Compound  Symmetry  System  Theory  Remark  Result  expt.
As4P3Cl3  Pc  -  GLLB-SC  -  theoretical widest band gap in the vicinity of the Fermi level 1.308 eV; theoretical energy gap between occupied and unoccupied states 1.308 eV  -
GePtS₂Se₂  P2/m  -  rVV10  -  volume 21 A^3/atom  -
Ta3CN2  Amm2  (010) surface, 13.8 Å film  PET-OMAD-S (machine-learned potential)  -  γ_surf 3.2 J/m2  -
In₂MoO₆  P4₂/mnm  (0 0 1) face, film thickness 19.3 Å  PBE  -  γ_surf 1.1 J/m2  -
rhombohedral graphite (C)  -  neutral monovacancy (VC), -0.75% biaxial strain in the (0001) plane, 32-atom supercell  HSE03  -  maximum site-projected spin moment 0.002 Bohr magnetons  -
Ag  -  (0 0 1) face, film thickness 8.1 Å  WC  doubtful: it includes the strain energy of another functional's geometry  γ_surf 1.1 J/m2  Ag (Fm-3m): mean surface energy = 1.14 J/m²
InGa3Se3S  P3m1  P substituting for Se (site 3 of 3), 1 in 12  PBE+D3(BJ)  -  a 3.798 angstrom; unit cell dimension c 15.52 angstrom; avg. dopant–NN distance (3 neighbors) 2.333 angstrom; volume change per atom -1.966 %  -
Ba3CaH8  Pm-3m  neutral H vacancy, 48-atom cell  r2SCAN  -  theoretical widest band gap in the vicinity of the Fermi level 1.030 eV; theoretical energy gap between occupied and unoccupied states 0.000 eV  -
chalcopyrite CuGaSe2  I-42d  (110) surface, 10.0 Å film  HSE06+D3(BJ)  -  electron affinity χ 4.0 eV  CuGaSe2 (I-42d): electron affinity = 4 eV
Ge₂NiPd₂Ru  P4̄m2  -  PET-OMat-S (machine-learned potential)  -  shear modulus (VRH average) 37.23 GPa; E_VRH 103.5 GPa; single-crystal elastic constant C11 177.9 GPa; single-crystal elastic constant C12 126.9 GPa; single-crystal elastic constant C13 143.1 GPa; single-crystal elastic constant C33 269.5 GPa  -
ordered Sc₀.₄In₀.₄Al₀.₂N  C2/m  neutral Al antisite on the In site (AlIn), relative to the pure elements, supercell of 30 atoms  PBEsol  -  formation energy E_f -2.5 eV  -
ordered Mg₀.₅Zn₀.₅O  P3m1  (112̄0) face, film thickness 9.9 Å  HSE06@PBE  -  theoretical electronic band gap 3.7 eV  Mg0.5Zn0.5O (alloy, P63mc): band gap = 4.5 eV (film)
GeSc₂SeTe₃  Imm2  (0 1 0) face, film thickness 5.9 Å  PBE  -  mean nearest-neighbour (NN) spacing 2.717 angstrom; distance between the top and bottom atomic planes of the slab 3.746 angstrom; minimum nearest-neighbour distance 2.562 angstrom  -
rock-salt ScN  Fm-3m  (110) surface, 9.6 Å film  PBE  -  γ_surf 2.6 J/m2  -
Al₃AsP₂  I4̄m2  (1 0 0) face, film thickness 5.9 Å  vdW-DF-C09  -  theoretical lowest direct band-gap energy E_dir 0.504 eV  -
Sb4S3Se3  Pmc21  sheet, 1 layer  PBE+D3(BJ)  -  energy of cleavage 0.6 J/m2  -